Simulation summary

Formula & Space group & System & Method & Remark & Result & observed \\
\hline
PtPdCo$_{2}$Ni$_{2}$ & Imm2, no. 44 & - & PBEsol & - & magnetic moment 0.92 μB per atom & - \\
ZrMn$_{2}$O$_{6}$ & P-31m, no. 162 & P = 7.5 GPa & r2SCAN & not the ground state & computed band gap 2.17 eV & - \\
BiHAt$_{2}$ & P6$_{3}$/mmc, no. 194 & - & rVV10 & - & lowest optical phonon at the zone centre (negative if imaginary) -261.1 cm⁻¹ & - \\
YScS$_{2}$ & Cm, no. 8 & - & BEEF-vdW & - & volume 19.8 Å³ per atom & - \\
NiIn$_{2}$ & P4/mmm, no. 123 & - & HSE06 & without LO-TO splitting & highest zone-center phonon 208 cm⁻¹ & - \\
NbRu$_{3}$ & P6$_{3}$/mmc, no. 194 & - & HSE06 & without LO-TO splitting & highest zone-center phonon 236 cm⁻¹ & - \\
PdSnSeS$_{2}$ & C2/m, no. 12 & - & LDA & doubtful: it includes the strain energy of another functional's geometry & energy of mixing from PdSnSe3 and PdSnS3 in the C2/m structure -0.456 meV/atom & - \\
Ti2W & I4/mmm & - & PBEsol & without LO-TO splitting & highest zone-center phonon 276 cm⁻¹ & - \\
Hf$_{4}$AuSnN$_{2}$ & P-6m2, no. 187 & - & r2SCAN & - & resistivity from phonons at 300 K (in the basal plane) 33.36 μΩ cm; resistivity from phonons at 300 K (along c) 275.7 μΩ cm; electron-phonon coupling constant λ 0.616; electrons' mean free path at 300 K 5.121 nm & - \\
PtNiSe$_{4}$ & C2/m, no. 12 & - & rVV10 & - & lowest optical phonon at the zone centre (negative if imaginary) 86.08 cm⁻¹ & - \\
Hf3Ni6Zn2Ga & Immm & - & PBEsol & - & volume 13.4 Å³ per atom & - \\
Ti2CS & R3m & - & PET-OMat-S (machine-learned potential) & - & volume 12.5 Å³ per atom & Ti2CS (P63/mmc): volume 12.49 Å³/atom (diffraction) \\
SnVS4 & P2/m & - & HSE06+D3(BJ) & doubtful: the cell isn't fully relaxed & density of states within about 0.2 eV of the Fermi level 0.125 states/eV per atom; spin polarisation near the Fermi level 64.68 %; largest spin moment on one atom 1.164 μB & - \\
Ta$_{2}$NbN$_{3}$ & P6$_{3}$/mmc, no. 194 & - & r2SCAN & - & formation energy -1.09 eV per atom & - \\
NaAgHgGeSSe3 & P1 & +1% biaxial strain in the (010) plane & v2-sregTM & - & computed band gap 0.48 eV & - \\
Li2AcBSe3S & Cm & - & PBEsol & - & static dielectric constant 12.0 & - \\
BaRaSe$_{2}$ & P4/mmm, no. 123 & superlattice with 1/1 periodicity & PBEsol & - & volume 36.8 Å³ per atom & - \\
Ga$_{2}$Al$_{4}$PNAs$_{4}$ & Cm, no. 8 & - & PET-OMAD-S (machine-learned potential) & - & volume 19.9 Å³ per atom & - \\
Ti$_{2}$Cd & I4/mmm, no. 139 & at the lattice parameters of Ti$_{2}$Zn & HISS & - & density of states within about 0.2 eV of the Fermi level 0.399 states/eV per atom; mean Fermi velocity 5.004 10⁵ m/s & - \\
CaTiF$_{6}$ & Fm-3m, no. 225 & - & HSE06+BSE & - & binding energy of the lowest direct exciton 3.804 eV; energy of the lowest bright exciton 4.570 eV; refractive index at 589 nm with excitons 1.558 & - \\
W$_{3}$SnSe$_{4}$Te$_{4}$ & Pmm2, no. 25 & at the lattice parameters of W$_{3}$VSe$_{4}$Te$_{4}$ & r2SCAN+rVV10 & - & density of states within about 0.4 eV of the Fermi level 0.366 states/eV per atom & - \\
Hf2TaAu & P4/mmm & - & r2SCAN & - & density 15.53 g/cm³; mean distance to the nearest neighbour 2.942 Å; lattice constant a 3.314 Å; lattice constant c 7.154 Å; mean distance from the Au site to its 8 nearest neighbours 2.960 Å & - \\
NiPtCl$_{6}$ & R-3, no. 148 & - & optB86b-vdW & - & computed band gap 0.37 eV & - \\
Pb3SnS4 & P4/mmm & - & HSE06 & - & computed smallest direct gap 0.358 eV & - \\
beta-Cu2HgI4 & I-42m & - & TM & - & volume 31.7 Å³ per atom & volume 32.45 Å³/atom (diffraction) \\
Pt$_{3}$Pd$_{3}$Ag$_{3}$AlIn$_{2}$ & Cmm2, no. 35 & - & r2SCAN & - & bulk modulus 149 GPa & - \\
SnGe$_{2}$SiTe$_{8}$ & P-4, no. 81 & - & MACE-MPA-0 (machine-learned potential) & - & volume 36.2 Å³ per atom & - \\
alpha-HgS & - & +1.5% axial strain in the [0001] direction & GW (G0W0@HSE06) & - & computed band gap 2.64 eV & unstrained HgS (α (cinnabar, hexagonal), P3121): band gap 2.0 eV \\
Ca$_{3}$GaO & Pm-3m, no. 221 & under biaxial strain of -1.6% in the (001) plane & r2SCAN & without LO-TO splitting & highest zone-center phonon 342 cm⁻¹ & - \\
Ca$_{4}$TeSe$_{3}$ & R-3m, no. 166 & - & PBEsol & - & elastic Debye temperature 309.4 K & - \\
TiSi$_{3}$C$_{4}$ & P3m1, no. 156 & +2.4% axial strain along [1-100] at fixed cross-section & r2SCAN & - & energy relative to the unstrained cell 8.186 meV/atom; uniaxial stress, positive in tension 9.903 GPa & - \\
MoNb & Fd-3m, no. 227 & - & HSEsol & - & computed band gap 0.00 eV & - \\